DFT results

Q: What does PET-OMAD-S (machine-learned potential) give for trigonal tin silicide SnSi5 (space group P3m1) (-2.4% isotropic strain within the (0001) plane)?
A: The lowest zone-center optical phonon frequency (negative if imaginary) is 50.70 1/cm.

Q: What does PBEsol give for tetragonal thallium tetrafluoroaluminate (space group P4/mmm) (+3% [001] uniaxial strain)?
A: The a-axis length is 3.631 Å, the lattice parameter c is 6.509 Å, the ρ_calc is 5.948 g/cm^3, the average distance from each atom to its closest neighbor is 1.997 Å, the shortest Al nearest-neighbour distance is 1.800 Å and the longest center-to-vertex distance in the Al coordination polyhedron is 1.815 Å.
When unstrained TlAlF4 (KAlF4 type, P4/mmm) is measured, a = 3.61, c = 6.37 Å. When unstrained TlAlF4 (tetragonal, P4/mmm) is measured, the density is 6.09 g/cm³.

Q: What does CHGNet 0.3.0 (machine-learned potential) give for hexagonal zirconium beryllium silicide ZrBeSi (space group P63/mmc) ((10-10) biaxial strain, ε∥ = +1.5%, ε⊥ = 0)?
A: The lowest zone-center optical phonon frequency (negative if imaginary) is 53.87 1/cm.

Task: estimate the r2SCAN+rVV10 result for an atomically thin sheet of ordered W0.5Mo0.5O3.
Answer: calculated minimum direct band gap 2.616 eV

Task: estimate the r2SCAN result for cubic nickel tin carbide NiSnC (space group F-43m).
Answer: density of electronic states g(E) within roughly 0.2 eV on either side of the Fermi level 0.397 states/eV per atom and mean carrier speed at the Fermi energy 5.218 10⁵ m/s

Q: What does PBEsol give for D022 VNi3 (space group I4/mmm)?
A: The resistivity–mean free path product in the basal plane is 11.65 10⁻¹⁶ Ω m² and the ρ0 × λ (∥ c) is 11.59 10⁻¹⁶ Ω m².

Task: estimate the LDA result for Zn2SnSiO6 (space group R3).
Answer: atomic volume 9.7 Å3/atom

Q: What does PBEsol give for Ga2PAs (space group P3m1) (+1.5% shear strain between [11-20] and [1-100])?
A: The lowest zone-center optical phonon frequency (negative if imaginary) is 63.18 1/cm.

Q: What does PET-OMat-S (machine-learned potential) give for layered lithium nickelate (space group R-3m) ((0001) biaxial strain, ε∥ = +1.6%, ε⊥ = 0)?
A: The strain-induced change in total energy is 4.215 meV/atom and the average of the two in-plane principal stresses (tension taken as positive) is 4.657 GPa.

Task: estimate the PBEsol result for cubic ordered Hf0.75Ti0.25N (space group Pm-3m) (+1.2% [111] uniaxial strain).
Answer: atomic volume 11.0 Å3/atom

Task: estimate the HSE06 result for an atomically thin sheet of lead monoxide.
Answer: EA 1.71 eV

Task: estimate the LDA result for NiAl3 (space group R-3m) (+0.75% biaxial strain in the (0001) plane).
Answer: density of electronic states g(E) within roughly 0.2 eV on either side of the Fermi level 0.299 states/eV per atom, strain-induced change in total energy 0.933 meV/atom and average of the two in-plane principal stresses (tension taken as positive) 1.246 GPa

Q: What does r2SCAN give for rhombohedral ordered GaP0.6As0.4 (space group R3m)?
A: The calculated E_gap is 1.57 eV.
As measured, GaP0.6As0.4 (alloy, F-43m) has a band gap of 2.1 eV (300 K).

Q: What does PBEsol give for TaW2Mo (space group P2/m) (+0.75% biaxial strain in the (001) plane)?
A: The density of electronic states g(E) within roughly 0.2 eV on either side of the Fermi level is 0.386 states/eV per atom, the mean carrier speed at the Fermi energy is 7.486 10⁵ m/s, the strain-induced change in total energy is 2.597 meV/atom and the average of the two in-plane principal stresses (tension taken as positive) is 3.451 GPa.

Task: estimate the MACE-MPA-0 (machine-learned potential) result for tetragonal scandium tantalate (space group I41/a).
Answer: lowest zone-center optical phonon frequency (negative if imaginary) -40.97 1/cm

Q: What does MACE-MPA-0 (machine-learned potential) give for rhombohedral manganese zirconium oxide MnZrO3 (space group R3c)?
A: The lowest zone-center optical phonon frequency (negative if imaginary) is 115.2 1/cm.

Q: What does PBE give for orthorhombic hafnium niobium oxide HfNb3O8 (space group Immm) (-3% isotropic strain within the (001) plane)?
A: The atomic volume is 11.6 Å3/atom.

Q: What does GFN1-xTB (tight binding) give for orthorhombic niobium tungsten hafnium selenide NbW2HfSe8 (space group Pmm2) (remark: doubtful: it relaxed to a cell whose proportions differ from the given one's by over 8%)?
A: The atomic volume is 19.9 Å3/atom.

Task: estimate the vdW-DF-cx result for monoclinic ZnFeSSe (space group Cm) (+2.4% isotropic strain within the (001) plane).
Answer: net magnetic moment μ 0.00 Bohr magnetons per atom

Task: estimate the PET-OMAD-S (machine-learned potential) result for B2 cobalt aluminide (space group Pm-3m) (remark: without LO-TO splitting).
Answer: highest-frequency Γ mode without LO–TO splitting 336 1/cm

Q: What does PBEsol give for tetragonal hafnium tungsten selenide HfWSe5 (space group I4mm) (at a pressure of 1 GPa)?
A: The density of electronic states g(E) within roughly 0.2 eV on either side of the Fermi level is 0.571 states/eV per atom.

Task: estimate the PBEsol result for tetragonal vanadium dioxide (space group I41/amd) (at a pressure of 3 GPa).
Answer: density of electronic states g(E) within roughly 0.2 eV on either side of the Fermi level 0.623 states/eV per atom, spin polarization near EF 97.47 % and maximum local spin moment 1.057 μB

Task: estimate the PBEsol result for monoclinic iridium platinum nickel silicide Ir2PtNiSi4 (space group Pm).
Answer: density of electronic states g(E) within roughly 0.2 eV on either side of the Fermi level 0.228 states/eV per atom

Task: estimate the LDA result for Li2InSb (space group P4/mmm) (+0.8% biaxial strain in the (001) plane).
Answer: density of electronic states g(E) within roughly 0.2 eV on either side of the Fermi level 0.294 states/eV per atom and mean carrier speed at the Fermi energy 9.887 10⁵ m/s

Q: What does PBE give for Ge2SiN4 (space group Cc) (+2.4% shear strain between [100] and [010])?
A: The strain-induced change in total energy is 3.182 meV/atom and the shear stress component is 3.866 GPa.

Q: What does PBEsol give for orthorhombic SnReS2Te2 (space group Imm2) (+0.5% isotropic strain within the (100) plane)?
A: The atomic volume is 27.5 Å3/atom.

Q: What does PBEsol give for an atomically thin sheet of TiZrSeS3O2 (biaxially strained in plane by +1%) (remark: doubtful)?
A: The EA is 4.59 eV.

Task: estimate the PET-OMat-S+D3(BJ) (machine-learned potential) result for SiO2 (space group I-4m2) (+1.5% biaxial strain in the (100) plane).
Answer: atomic volume 21.6 Å3/atom
Experiment gives unstrained SiO2 (P3121) a volume of 12.62 Å³/atom (diffraction).

Q: What does PBE give for trigonal hafnium tin selenide Hf2SnSe6 (space group P-3m1)?
A: The calculated minimum direct band gap is 0.967 eV.

Task: estimate the r2SCAN result for cubic intermetallic ZrCuHg2 (space group F-43m) ((001) biaxial strain, ε∥ = +3%, ε⊥ = 0).
Answer: average distance from each atom to its closest neighbor 2.956 Å, shortest Zr nearest-neighbour distance 2.956 Å and longest center-to-vertex distance in the Zr coordination polyhedron 2.956 Å

Q: What does HSE06 give for a sheet of MoTe2?
A: The calculated minimum direct band gap is 1.684 eV.

Q: What does HSEsol give for monoclinic cadmium tin oxide CdSn2O3 (space group C2/m) (+2.4% [010] uniaxial strain)?
A: The calculated minimum direct band gap is 2.425 eV.